Simulation summary

Cu₂InAlS₄ (I-4), (101)-oriented surface
functional: DFT-r2SCAN
specific surface energy: 0.5 J/m2

Sc4C (Pm-3m), no spin
functional: DFT-r2SCAN
mass per unit volume: 3.16 g/cm³
cohesive energy: 4.92 eV/atom
DOS at the Fermi level: 1.61 per eV per atom

HfMn₂ (P6₃/mmc)
functional: DFT-r2SCAN
magnetic moment: 0.0 μB per atom

HoAgTeS (P3m1)
functional: DD-r2SCANH
remark: 4f levels left out
lowest direct band-to-band transition energy minus band gap in DD-r2SCANH: 0.72 eV

Na2SnO2 (P-1)
functional: r2SCAN+rVV10
formation energy of the most stable exchange antisite pair: 1.14 eV

HfGeTe₄ (Cmc2₁)
functional: DFT-HSE06
calculated minimum direct band gap: 0.74 eV
calculated band gap including spin-orbit coupling: 0.53 eV
observed: optical gap 0.6 eV (assuming an indirect gap, at room temperature, from a Tauc plot of absorption)

HfTiW₄ (F-43m)
functional: DFT-PBEsol
atomic volume: 17 A^3/atom

Ag2S (Cmcm)
functional: DFT-r2SCAN
E_form: -0.1 eV/atom
observed: Ag2S (acanthite, P21/c): formation enthalpy -32 kJ/mol (298.15 K)